Calculated properties

| Compound | Space group | Case | Theory | Remark | Result | experiment |
|---|---|---|---|---|---|---|
| IrBa3O6 | - | (010) film, about 12 Å thick (on the ordered crystal's own axes), with S for the outermost O | DFT-PBEsol | - | near-Fermi-level density of states (DOS, window half-width ≈ 0.2 eV) 0.386 states/eV per atom; spin polarization near the Fermi level -84.42 %; largest local magnetic moment (spin contribution) 1.092 μB | - |
| Ru2CeP2(100) | I4/mmm | 8.0 Å film | r2SCAN+SOC | - | near-Fermi-level density of states (DOS, window half-width ≈ 0.2 eV) 1.113 states/eV per atom | - |
| D019 Fe3Ga | P63/mmc | - | HSEsol | - | near-Fermi-level density of states (DOS, window half-width ≈ 0.2 eV) 0.382 states/eV per atom; spin polarization near the Fermi level -43.45 %; largest local magnetic moment (spin contribution) 2.859 μB | Fe3Ga (Fm-3m): ordered moment = 1.7 μB (for Fe) |
| VNb2Se4(010) | C2/m | 5.2 Å film | DFT (r2SCAN) | not the ground state; doubtful | near-Fermi-level density of states (DOS, window half-width ≈ 0.2 eV) 0.373 states/eV per atom; spin polarization near the Fermi level 33.19 %; largest local magnetic moment (spin contribution) 2.475 μB | - |
| NbSn2S6 | P-31m | sheet, 1 layer | mBEEF | - | near-Fermi-level density of states (DOS, window half-width ≈ 0.2 eV) 0.230 states/eV per atom | - |
| WHfSi2C4 | P3m1 | - | r2SCAN+SOC | - | near-Fermi-level density of states (DOS, window half-width ≈ 0.2 eV) 0.292 states/eV per atom | - |
| Co3RhRu2 | P3m1 | - | DFT (r2SCAN) | - | near-Fermi-level density of states (DOS, window half-width ≈ 0.2 eV) 0.932 states/eV per atom; spin polarization near the Fermi level -22.43 %; Hill-averaged shear modulus G_H 113.0 GPa; polycrystalline Young's modulus (Hill) 295.2 GPa; second-order elastic constant C11 418.7 GPa; second-order elastic constant C12 180.4 GPa | - |
| LaPdSi | P63/mmc | (11-20) surface, 8.4 Å film | DFT (r2SCAN) | - | near-Fermi-level density of states (DOS, window half-width ≈ 0.2 eV) 0.941 states/eV per atom | - |
| GaZnNb(001) | P4/nmm | 13.6 Å film | hybrid DFT (HSE06) | - | near-Fermi-level density of states (DOS, window half-width ≈ 0.2 eV) 0.342 states/eV per atom | - |
| AlIn5(010) | Cmmm | 13.2 Å film | DFT (r2SCAN) | doubtful | near-Fermi-level density of states (DOS, window half-width ≈ 0.2 eV) 0.419 states/eV per atom | - |
| Zn3ZrY2(10-10) | P-3m1 | 8.4 Å film | hybrid DFT (HSE06) | - | near-Fermi-level density of states (DOS, window half-width ≈ 0.2 eV) 0.722 states/eV per atom | - |
| Zr3Hf2C2N3(110) | I4/mmm | 9.2 Å film | r2SCAN+SOC | - | near-Fermi-level density of states (DOS, window half-width ≈ 0.2 eV) 0.193 states/eV per atom | - |
| Ni2Pt2CoSi4 | - | (11-20) film, about 8 Å thick, with Mo for the outermost Co | DFT (r2SCAN) | - | near-Fermi-level density of states (DOS, window half-width ≈ 0.2 eV) 0.472 states/eV per atom | - |
| SnInAu2Ba(100) | I-4m2 | 4.6 Å film | DFT-PBEsol | doubtful | near-Fermi-level density of states (DOS, window half-width ≈ 0.2 eV) 0.620 states/eV per atom | - |
| Zn3Au4Y(10-10) | R-3m | 3.8 Å film | hybrid DFT (HSE06) | doubtful | near-Fermi-level density of states (DOS, window half-width ≈ 0.2 eV) 0.395 states/eV per atom | - |
| PdGaAl | I4mm | - | r2SCAN+D3(BJ)-ATM | - | near-Fermi-level density of states (DOS, window half-width ≈ 0.2 eV) 0.222 states/eV per atom; average electron speed at the Fermi level 10.63 10⁵ m/s | - |
| Ba2PtSi | R3m | (11-20) surface, 8.6 Å film | DFT-PBEsol | - | near-Fermi-level density of states (DOS, window half-width ≈ 0.2 eV) 1.080 states/eV per atom | - |
| RuNiCu2 | R3m | (11-20) surface, 5.1 Å film | DFT (r2SCAN) | doubtful: the cells may be in different spin or electronic states, so their differences needn't come from the stated change | near-Fermi-level density of states (DOS, window half-width ≈ 0.2 eV) 1.151 states/eV per atom | - |
| Zr2FeIn | P4/mmm | (110) surface, 6.7 Å film | DFT-PBEsol | - | near-Fermi-level density of states (DOS, window half-width ≈ 0.2 eV) 1.001 states/eV per atom; spin polarization near the Fermi level -3.84 % | - |
| BiSnInMg(110) | P4mm | 7.3 Å film | DFT (r2SCAN) | - | near-Fermi-level density of states (DOS, window half-width ≈ 0.2 eV) 0.511 states/eV per atom | - |
| LaY4As5 | C2/m | - | DFT (r2SCAN) | - | near-Fermi-level density of states (DOS, window half-width ≈ 0.2 eV) 0.070 states/eV per atom | - |
| InCuPtMg | F-43m | - | hybrid DFT (HSE06) | - | near-Fermi-level density of states (DOS, window half-width ≈ 0.2 eV) 0.246 states/eV per atom; average electron speed at the Fermi level 13.49 10⁵ m/s | - |
| TiS(11-20) | P6_3/mmc | 11.2 Å film | AM05 | - | near-Fermi-level density of states (DOS, window half-width ≈ 0.2 eV) 0.815 states/eV per atom | - |
| ZnScY2(110) | P4mm | 7.3 Å film | hybrid DFT (HSE06) | - | near-Fermi-level density of states (DOS, window half-width ≈ 0.2 eV) 1.224 states/eV per atom | - |